formula  space group  system  theory  result  expt.
Ga2PSb(11-20)  R3m, #160  film thickness 4.0 Å  LDA  ⟨dNN⟩ 2.356 angstrom; vertical distance between the film's topmost and bottommost nuclei 2.937 angstrom; minimum interatomic distance 2.273 angstrom  -
Cu2MgO3(100)  Pmmn, #59  film thickness 4.0 Å  LDA  CBM depth below vacuum 5.37 eV  -
rock salt scandium monoantimonide  -  -  PBE  calculated density 5.418 g/cm^3; ⟨dNN⟩ 2.945 angstrom; mean nearest-neighbour (NN) distance of scandium for a coordination number of 6 2.945 angstrom  -
AlB2-type VB2  P6/mmm  -  PBEsol  cell volume per atom 7.7 A^3/atom  volume = 7.93 Å³/atom (295 K, diffraction)